DFT results

LaO (Fm-3m), in the SmO lattice
functional: PET-OMat-S (machine-learned potential)
VRH shear modulus G: 45.01 GPa
isotropic Young's modulus in the Voigt–Reuss–Hill (VRH) scheme: 124.9 GPa
elastic constant C11: 385.5 GPa
elastic constant C12: 83.11 GPa
elastic constant C44: 13.60 GPa

CuVGe2O6 (C2/c)
functional: PBE+U
magnetic moment: 0.00 Bohr magnetons per atom

Sb (Pm-3m)
functional: SCAN
mean Fermi velocity ⟨vF⟩: 16.60 10⁵ m/s

Li2FeCoP2 (P-4m2)
functional: WC
electronic DOS in a window of about ±0.2 eV centered on the Fermi energy: 0.240 states/eV per atom

demicheleite-(Cl) (BiSCl) (Pnma), at a pressure of 3 GPa
functional: r2SCAN+D3(BJ)
longest S–X distance (X = first-shell neighbor): 2.678 Å
dilatation ΔV/V: -8.196 %

ScCu2InO4 (P-3m1)
functional: DFT (PBE)
crystal density: 5.326 g/cm3
nearest-neighbor distance averaged over all atoms: 1.927 Å
unit-cell parameter a: 3.302 Å
lattice parameter c: 11.59 Å
In-site bond length averaged over the 6 nearest neighbours: 2.200 Å

Mo2SSe2Te (P3m1), ε_biax = +1% in the (0001) plane
functional: PBE+D3(BJ)
lattice strain perpendicular to the (0001) planes: -0.357 %

TiO2 (P6_222), in the GeO2 lattice
functional: DFT (PBE)
lowest optical phonon frequency at Γ (imaginary shown as negative): -189.6 1/cm

Cd3Zn2S3Se2 (Cm)
functional: PET-OMAD-S (machine-learned potential)
remark: without LO-TO splitting
highest-frequency Γ mode without LO–TO splitting: 311 1/cm

InScMn2O6 (P-3m1), under biaxial strain of -3.6% in the (0001) plane, other dimensions fixed
functional: DFT (PBEsol)
calculated energy gap: 0.00 eV

CdZnO2 (R3m), +2% uniaxial strain parallel to [0001]
functional: DFT (PBE)
strain averaged over the two transverse directions: -0.718 %

Ba2YInSe5 (Cmc2_1)
functional: HSE06@PBE
calculated energy gap: 1.95 eV
experimental value: band gap = 2.31 eV (powder, diffuse reflectance)

WPF (P-6m2)
functional: DFT-LDA
electronic DOS in a window of about ±0.2 eV centered on the Fermi energy: 0.886 states/eV per atom

Ni3Cu (Pmmm)
functional: PET-OMat-S (machine-learned potential)
V/N: 11.0 Å3/atom

Hf2TiSiO8 (I-4m2), under +3.6% shear between [110] and [001]
functional: HSE06 hybrid DFT
calculated smallest valence-to-conduction band gap at the same k-point: 5.538 eV

HfWTi2O8 (Pm), -1.5% uniaxial strain parallel to [100]
functional: SevenNet-0 (machine-learned potential)
V/N: 11.6 Å3/atom